Crystal; Space group; Theory; Result; expt.
Ta7Cr; #166; r²SCAN; "mean linear thermal expansion at 300 K in the full quasi-harmonic approximation by r2SCAN 6.5 10⁻⁶/K; share of the positive part of the expansion at 300 K that modes with a negative Grüneisen parameter cancel, by r2SCAN 0.00 %"; -
TiV2C2; #166; r²SCAN; "mean linear thermal expansion at 300 K in the full quasi-harmonic approximation by r2SCAN 5.5 10⁻⁶/K; share of the positive part of the expansion at 300 K that modes with a negative Grüneisen parameter cancel, by r2SCAN 0.00 %"; -
NaBiTi2O6; R3; r²SCAN; "mean linear thermal expansion at 300 K in the full quasi-harmonic approximation by r2SCAN 10.3 10⁻⁶/K; share of the positive part of the expansion at 300 K that modes with a negative Grüneisen parameter cancel, by r2SCAN 3 %"; -
SrPtSi3; #107; r²SCAN; "mean linear thermal expansion at 300 K in the full quasi-harmonic approximation by r2SCAN 11.9 10⁻⁶/K; share of the positive part of the expansion at 300 K that modes with a negative Grüneisen parameter cancel, by r2SCAN 0.00 %; lowest thermal expansion in any direction at 300 K by r2SCAN 8.2 10⁻⁶/K; highest thermal expansion in any direction at 300 K by r2SCAN 12.8 10⁻⁶/K"; -
Sc3MgRu2; P4/mmm; r²SCAN; "mean linear thermal expansion at 300 K in the full quasi-harmonic approximation by r2SCAN 10.1 10⁻⁶/K; share of the positive part of the expansion at 300 K that modes with a negative Grüneisen parameter cancel, by r2SCAN 0.00 %"; -
icosahedral boron arsenide (B6As); -; r2SCAN+rVV10; "mean linear thermal expansion at 300 K in the full quasi-harmonic approximation by r2SCAN 3.2 10⁻⁶/K; share of the positive part of the expansion at 300 K that modes with a negative Grüneisen parameter cancel, by r2SCAN 1 %"; linear thermal expansion coefficient = 5.1 10⁻⁶/K (298 to 1280 K, synchrotron X-ray powder diffraction)
Zr10In3Sn3; #189; r2SCAN+rVV10; "mean linear thermal expansion at 300 K in the full quasi-harmonic approximation by r2SCAN 8.5 10⁻⁶/K; share of the positive part of the expansion at 300 K that modes with a negative Grüneisen parameter cancel, by r2SCAN 0.00 %"; -
Ti2In2N; #166; r²SCAN; "mean linear thermal expansion at 300 K in the full quasi-harmonic approximation by r2SCAN 10.0 10⁻⁶/K; share of the positive part of the expansion at 300 K that modes with a negative Grüneisen parameter cancel, by r2SCAN 0.00 %; lowest thermal expansion in any direction at 300 K by r2SCAN 8.0 10⁻⁶/K; highest thermal expansion in any direction at 300 K by r2SCAN 12.7 10⁻⁶/K"; -
cubic ZrN; -; r²SCAN; "mean linear thermal expansion at 300 K in the full quasi-harmonic approximation by r2SCAN 6.9 10⁻⁶/K; share of the positive part of the expansion at 300 K that modes with a negative Grüneisen parameter cancel, by r2SCAN 0.00 %"; linear thermal expansion coefficient = 7.24 10⁻⁶/K (293 to 1373 K, porosity 4.4%)